Calculated properties

GGA-PBEsol gives Mg₂SnO₄ [Pbam] a mean atomic volume of 11.2 Å³ per atom.
HSE gives TaNbAs₂Se₂ [C2/c] a mean atomic volume of 18.6 Å³ per atom.
GGA-PBEsol predicts that Y₂ScAu [Imm2] has a mean atomic volume of 24.8 Å³ per atom.
GGA-PBEsol predicts that Mg₄In₂N [I4₁/amd] has a mean atomic volume of 18.1 Å³ per atom.
vdW-DF3-opt2 predicts that Nb₃WPt₂Al₆ [R3m] has a mean atomic volume of 15.4 Å³ per atom.
GGA-PBEsol predicts that Pt₅In [Cmmm] has a mean atomic volume of 15.6 Å³ per atom.
PET-OMat-S (machine-learned potential) predicts that Li₆P₂Te₇Se [Pm] has a mean atomic volume of 29.4 Å³ per atom.
HSE06+D3 gives ZnSe [R3̄m] a mean atomic volume of 23.2 Å³ per atom. In the lab, ZnSe (F-43m) shows a volume of 22.55 Å³/atom (diffraction).
r2SCAN+D3(BJ) predicts that SnZnTe2 [P63mc] has a mean atomic volume of 33.1 Å³ per atom.
GGA-PBEsol predicts that Ba₄CaAg [P4/mmm] has a mean atomic volume of 46.2 Å³ per atom.
r²SCAN gives Co3CuSn6 [P3m1] a mean atomic volume of 18.8 Å³ per atom.
r2SCAN+D3(BJ)-ATM gives Mg₂ZnV₂O₈ [C2/m] a mean atomic volume of 10.9 Å³ per atom.